fluorite CdF<sub>2</sub> [Fm-3m, no. 225], (111) facet, 12.7 Å thin film; DFT (PBE); ionization potential 8.27 eV [experiment: CdF2 (Fm-3m): ionisation energy 11.7 eV (photoemission threshold, Ar-sputtered and annealed surface, UPS)]
ScN, film, in (001) orientation,, slab thickness of about 9 Å; HSEsol; ionization potential 4.12 eV
W<sub>4</sub>S<sub>3</sub>O<sub>5</sub>, neutral O vacancy (site 4 of 4) in a sheet, periodic cell with 36 atoms; DFT (r2SCAN) (remark: doubtful); ionization potential 5.30 eV
KO<sub>3</sub>Br [R3m, no. 160], (11-20) facet, 11.8 Å thin film; r2SCAN+D3(BJ)-ATM; ionization potential 6.77 eV
Sb2S3 [Pnma], sheet, 2 layers; DFT (LDA); ionization potential 5.38 eV
3R-WS<sub>2</sub>, 2D form, 2-layer slab; DFT (PBE) (remark: doubtful); ionization potential 5.20 eV [experiment: WS2 (R3m): ionisation energy 5.74 eV (film, 1 layer)]
ordered Ge<sub>0.5</sub>Si<sub>0.5</sub>O<sub>2</sub> [Pmn2<sub>1</sub>, no. 31], (100) facet, 8.3 Å thin film; DFT (PBEsol); ionization potential 6.89 eV
Ge<sub>5</sub>Si<sub>2</sub>C [P3m1, no. 156], (11-20) facet, 7.5 Å thin film; DFT (PBEsol); ionization potential 4.85 eV
epsilon-InSe [P-6m2, no. 187], 2D form, 1L; hybrid DFT (HSE06); ionization potential 6.51 eV
clinopyroxene MgGeO<sub>3</sub>, (001) facet, 10.3 Å thin film; DFT (LDA); ionization potential 6.97 eV
InAs, (110) film, about 11 Å thick, with Sb for the outermost As; DFT (PBEsol); ionization potential 4.49 eV
wurtzite AlN [P63mc], (11-20) surface, 4.7 Å film; PBE+D3; ionization potential 5.33 eV [experiment: AlN (P63mc): ionisation energy 9.5 eV (air-exposed epitaxial film, unchanged after sputter and anneal, synchrotron ARUPS)]
GaSe, 2D form; DFT (PBEsol); ionization potential 5.88 eV
SnGeSiN<sub>4</sub> [P2<sub>1</sub>/m, no. 11], (010) facet, 4.7 Å thin film; r2SCAN+D3(BJ); ionization potential 5.98 eV
ordered CaGeSe<sub>1.5</sub>Te<sub>1.5</sub> [Cm, no. 8], (010) facet, 7.2 Å thin film; DFT (PBEsol); ionization potential 4.89 eV
SnGeSe2 [P21/m], sheet, 3 layers; DFT (LDA) (remark: doubtful); ionization potential 4.53 eV